Calculated properties

HSEsol predicts that columbite cobalt(II) niobate has a theoretical band gap Eg of 3.5 eV.
DFT (LDA) predicts that cubic yttrium(III) oxide (Ia3̄, No. 206) has a unit-cell parameter a of 10.455 Å. Experiment gives Y2O3 (Ia-3) a = 10.6 Å.
B3LYP predicts that γ-Ag2WO4 (Fd-3m) has a heat of formation of -1.5 eV/atom. As measured, Ag2WO4 (phase not stated) has a formation enthalpy of -221.2 kcal/mol, or -1.37 eV/atom (298 K).
DFT-PBE predicts that β-SrCN2 (R-3m) has a mean atomic volume of 18 A^3/atom. Experiment gives it a volume of 17.12 Å³/atom (293 K, diffraction).
MACE-MPA-0 (a learned potential that was trained on PBE), at its own relaxed structure and not DFT's predicts that A15 V₃Sn (Pm3̄n, No. 223) has a heat of formation of -0.1 eV/atom. Measurements on it find a formation enthalpy of -66.9 kJ/mol, or -0.173 eV/atom (cubic, 298 K).
r2SCAN+D3, with PBEsol+U's ε∞ gives Pb₄FeSb₆S₁₄ (P2₁/c, No. 14) (remark: D3 may have made this false) a total (electronic + ionic) dielectric constant of 46. Measurements on it find a static permittivity of 50 (jamesonite, 295 K, at 24 GHz).
r2SCAN+rVV10 predicts that CsCl-type caesium iodide (Pm3̄m, No. 221) has a maximum Gamma-point phonon wavenumber with the LO-TO correction of 92.2 1/cm and a LO(Γ) frequency of 92.2 1/cm. Experimentally, it has a zone-centre LO phonon of 85 cm⁻¹ (CsCl type, infrared reflectivity oscillator fit).
LAK predicts that Hf2SnC MAX phase (P63/mmc) has an elastic stiffness constant C33 of 264 GPa, an elastic stiffness constant C44 of 104 GPa and an elastic stiffness constant C66 of 94.5 GPa.
r2SCANh predicts that AsSeI (P2₁/c, No. 14) (on the r2SCAN+rVV10 structure) has a theoretical smallest valence-to-conduction band separation at the same k-point of 2.16 eV.
G0W0@r2SCAN gives InSb2S4Cl (C2/m) (on the r2SCAN+rVV10 structure) a theoretical smallest valence-to-conduction band separation at the same k-point of 2.43 eV. Experimentally, it has a band gap of 1.8 eV (UV-vis diffuse reflectance).
AM05 gives Sc₅Ga₃ (P6₃/mcm, No. 193) a heat of formation of -0.5 eV/atom. Experimentally, it has a formation enthalpy of -475.2 kJ/mol (powder, 298 K, direct synthesis calorimetry).
r2SCAN-L predicts that B11 TiAg (P4/nmm) has a mean atomic volume of 17 A^3/atom. Measurements on TiAg (P4/mmm) find a volume of 17.17 Å³/atom (diffraction).
r2SCAN+D3 predicts that alpha-elemental chromium has a longitudinal sound speed cl of 6.45 km/s, a vT of 4.33 km/s and a Debye temp. of 602 K. When it is measured, the longitudinal speed of sound is 6850 m/s (A2 (bcc), 323 K), the transverse speed of sound is 4.03 km/s (isotropic) and the Debye temperature is 630 K (bcc).
vdW-DF2 gives antifluorite dimagnesium plumbide an incompressibility of 26 GPa. When it is measured, the bulk modulus is 38.6 GPa (Voigt average from measured stiffnesses).
r2SCANh predicts that Cs₂W₃O₉(TeO₃) (P6₃, No. 173) has a mean atomic volume of 16 A^3/atom. In the lab, Cs2W3O9(TeO3) (P63) shows a volume of 16.03 Å³/atom (296 K, diffraction).
DFT (LDA) gives rhombohedral arsenic an elastic stiffness constant C33 of 66.7 GPa, an elastic stiffness constant C44 of 56.8 GPa and an elastic stiffness constant C66 of 55.8 GPa. Measurements on it find a C33 of 58.7 GPa (single crystal, ultrasonic pulse echo), a C44 of 22.5 GPa (single crystal, ultrasonic pulse echo) and a C66 of 50 GPa (single crystal, ultrasonic pulse echo).
vdW-DF3-opt2 gives Cs₂MgSn₃Se₈ (P2₁2₁2₁, No. 19) a unit-cell parameter a of 7.901 Å, a lattice parameter b of 12.556 Å and a lattice parameter c of 18.471 Å. Measurements on Cs2MgSn3Se8 (P212121) find a = 7.905, b = 12.766, c = 18.474 Å (293 K, diffraction, on the paper's own axes).
DFT-PBEsol gives TbB₄ (terbium tetraboride) (P4/mbm, No. 127) a shear modulus (isotropic average) of 150 GPa, a tensile modulus (isotropic) of 356 GPa, a polycrystalline Poisson's ratio ν of 0.185, an elastic stiffness constant C11 of 461 GPa, an elastic stiffness constant C12 of 83.8 GPa and an elastic stiffness constant C13 of 38.4 GPa.
optB86b-vdW predicts that alpha-dirhodium trioxide has a heat of formation of -0.8 eV/atom. Experimentally, Rh2O3 (phase not stated) has a formation enthalpy of -383 kJ/mol (298 K).
optB88-vdW predicts that RbSn2Br5 (I4/mcm) has a mean atomic volume of 32 A^3/atom.
hybrid DFT (HSE06) predicts that CaV₂O₆ (calcium metavanadate) (C2/m, No. 12) (remark: it relaxed far from the starting structure) has an electronic dielectric constant of 3.28.
MS2 gives Nd2Te3 (Pnma) a heat of formation of -1.5 eV/atom. Experiment gives Nd2Te3 (phase not stated) a formation enthalpy of -190 kcal/mol, or -1.65 eV/atom (298 K).
DFT (LDA) predicts that Ba₃Gd₂P₄S₁₆ (Pbcn, No. 60) has a unit-cell parameter a of 18.651 Å, a lattice parameter b of 10.063 Å and a lattice parameter c of 12.379 Å. Measurements on Ba3Gd2P4S16 (Pbcn) find a = 19.127, b = 10.28, c = 12.648 Å (293 K, diffraction, on the paper's own axes).
SCAN predicts that perovskite samarium orthochromite has a longitudinal sound speed cl of 6.82 km/s, a vT of 3.73 km/s and a Debye temp. of 551 K.
RPA gives Li₂SiO₃ (dilithium metasilicate) (Cmc2₁, No. 36) (on the r2SCAN structure) a heat of formation of -2.8 eV/atom. In experiments on Li2SiO3 (Cmc21), the formation enthalpy is -1648.1 kJ/mol (298 K).
HSEsol predicts that alpha-Cd3P2 (P42/nmc) has a unit-cell parameter a of 8.695 Å and a lattice parameter c of 12.211 Å. When it is measured, a = 8.75, c = 12.28 Å (Zn3P2 type).
hybrid DFT (HSE06) predicts that Y5Si3 (P63/mcm) has a mean atomic volume of 25 A^3/atom.
DD-RSH-CAM with spin-orbit coupling predicts that Ba₄Ge₃S₉Cl₂ (P6₃, No. 173) (on the r2SCAN+rVV10 structure) has a theoretical band gap Eg of 4.7 eV. Measurements on Ba4Ge3S9Cl2 (P63) find a band gap of 2.91 eV (hexagonal).
BEEF-vdW predicts that spinel trisilicon tetranitride has a mean atomic volume of 8 A^3/atom. Experiment gives Si3N4 (P63/m) a volume of 10.39 Å³/atom (150 K, diffraction).
G0W0@r2SCAN predicts that trirutile nickel tantalate (on the r2SCAN+U structure) has a theoretical smallest valence-to-conduction band separation at the same k-point of 3.97 eV.
revPBE predicts that TiNiSb (F4̄3m, No. 216) has a m_spin(Ti) of 0.00 μ_B.
vdW-DF2 predicts that Bi6Cu3S10I (Pnma) (remark: it relaxed far from the starting structure) has a theoretical band gap Eg of 0.9 eV.